We ran r2SCAN on Al₂N (space group P6₃/mmc) and found that its cell volume per atom is 10.8 Å³/atom.

When AlMn₄Ti₅ (space group P4/m) is calculated with r2SCAN, the cell volume per atom is 14.2 Å³/atom.

When In3MoO6 (space group P1) is calculated with r²SCAN+U, the cell volume per atom is 13.1 Å³/atom.

In experiments on Mn2Ti (P63/mmc), the volume is 13.38 Å³/atom (diffraction). When Mn₂Ti Laves phase is calculated with r2SCAN, the cell volume per atom is 14.2 Å³/atom.